Crystal & Space group & Case & experiment & Functional & Result \\
\hline
Co & Fm-3m & - & Co (cubic close-packed (fcc), nanocrystalline, Fm-3m): ordered moment = 1.8 μB (film, 21.6 nm, for Co, 300 K, SQUID magnetometry) & DFT-LDA & density of states within about 0.2 eV of the Fermi energy 1.178 states/eV per atom; mean Fermi velocity ⟨v$_{F}$⟩ 3.754 10⁵ m/s; spin polarisation in the vicinity of the Fermi level -68.88 %; maximum local spin moment 1.591 Bohr magnetons \\
ordered CdS$_{0.2}$Te$_{0.8}$ & R3m & (11$\bar{2}$0)-oriented surface, 6.8 Å thin film & - & DFT (PBEsol) & calculated smallest direct gap 1.477 eV \\
Si2GeSn & P3m1 & - & - & HSEsol & calculated smallest direct gap 0.326 eV \\
Bi$_{2}$Sb$_{2}$Se$_{3}$Te$_{3}$ & C2/m & (010)-oriented surface, 6.3 Å thin film & - & MACE-MPA-0 (machine-learned potential) & specific surface energy 0.37 J m⁻² \\
tetragonal LaC$_{2}$ & I4/mmm & yttrium on the lanthanum site (Y$_{\mathrm{La}}$), 1 out of 8 & - & PET-MAD-S 1.6 (machine-learned potential) & energy of substitution 0.17 eV \\
PtCoO2 & R-3m & (11-20) surface, 7.0 Å film & - & DFT (PBEsol) & work function 4.62 eV \\
KInTe2 & I4/mcm & Zn substituting for In, 1 in 8 & - & MACE-MPA-0 (machine-learned potential) & energy of substitution 0.65 eV \\
VReSi4 & - & (100) film, about 8 Å thick ({001} on the underlying tetragonal axes) & - & DFT (PBEsol) & cell length a 3.133 Å; b 6.299 Å; ⟨d$_{NN}$⟩ 2.503 Å; separation of the outermost nuclei along the surface normal 6.317 Å \\